Simulation summary

When a sheet of Hf2S2SeTe (+2.4% biaxial strain in its plane) is calculated with PBEsol, the average nearest-neighbor distance ⟨d$_{NN}$⟩ is 2.618 angstrom, the height difference Δz between the highest and lowest atoms is 3.184 angstrom, the shortest S–neighbor distance in the first coordination shell is 2.527 angstrom and the longest S–neighbour distance in the first coordination sphere is 2.552 angstrom.

When BeInN (P2$_{1}$/c) is calculated with PBEsol (remark: without LO-TO splitting), the maximum zone-center phonon frequency (no LO-TO splitting) is 1035 cm^-1.

We ran LDA on L12-ordered CuAu$_{3}$ (uniaxial strain ε = +1% along [001]) and found that its cell volume per atom is 15.6 Å³ per atom. In the lab, unstrained CuAu3 (Pm-3m) shows a volume of 17.07 Å³/atom (diffraction).

When ordered In$_{0.75}$Ga$_{0.25}$Sb (P$\bar{4}$3m) is calculated with PBE (remark: doubtful), the lowest q = 0 optical phonon frequency ν$_{opt}$ (minus sign if imaginary) is 34.29 cm^-1.

When FeO (R$\bar{3}$m) is calculated with PBEsol, the density of electronic states g(E) within roughly 0.4 eV on either side of the Fermi level is 0.648 states/eV per atom, the frequency of the highest optical mode at Γ in the computed cell is 423.8 cm^-1 and the maximum local spin moment is 3.330 Bohr magnetons. Measurements on FeO (Fm-3m) find an ordered moment of 4.03 μB (for Fe, for the composition Fe₀.₉₉O, at 8 K, by neutron diffraction, on a powder).

When ordered SnZr$_{0.5}$Ti$_{0.5}$O$_{3}$ (I4mm) is calculated with MS2, the effective mass of electrons is 0.31 m0.

When FeCoNi2 (F-43m) is calculated with revPBE, the net magnetic moment μ is 1.41 μ_B/atom.

When TiHfLaKO$_{6}$ (F$\bar{4}$3m) (P = 9 GPa) is calculated with r2SCAN (remark: doubtful), the effective mass of electrons is 0.63 m0.

We ran PBEsol on MgBiVO5 (P21/c) and found that its unit cell dimension a is 5.314 angstrom, its unit-cell parameter b is 11.54 angstrom, its unit-cell parameter c is 7.865 angstrom, its volumetric mass density is 5.447 g cm⁻³, its average nearest-neighbor distance ⟨d$_{NN}$⟩ is 1.853 angstrom and its lattice parameter β (conventional cell) is 113.0 deg. As measured, MgBiVO5 (P21/c) has a = 5.305 Å (single crystal, single-crystal X-ray diffraction, on the paper's own axes) and a density of 5.455 g/cm³ (powder, calculated from X-ray cell, X-ray diffraction).

When ordered Cd$_{0.5}$Zn$_{0.5}$Te (P3m1) (uniaxial strain ε = -0.8% along [1$\bar{1}$00]) is calculated with PBE, the calculated E$_{g}$ (direct) is 0.789 eV.

When Ti3Ni3Al2 (Pm) (+1% uniaxial strain along [001]) is calculated with PBEsol, the density of electronic states g(E) within roughly 0.2 eV on either side of the Fermi level is 0.880 states/eV per atom, the E(ε) − E(0) is 0.856 meV per atom and the uniaxial stress (+ tensile, − compressive) is 2.019 GPa.

We ran PBE on Rb$_{2}$S$_{3}$ (Cmc2$_{1}$) and found that its longest Rb–neighbour distance in the first coordination sphere is 3.836 angstrom.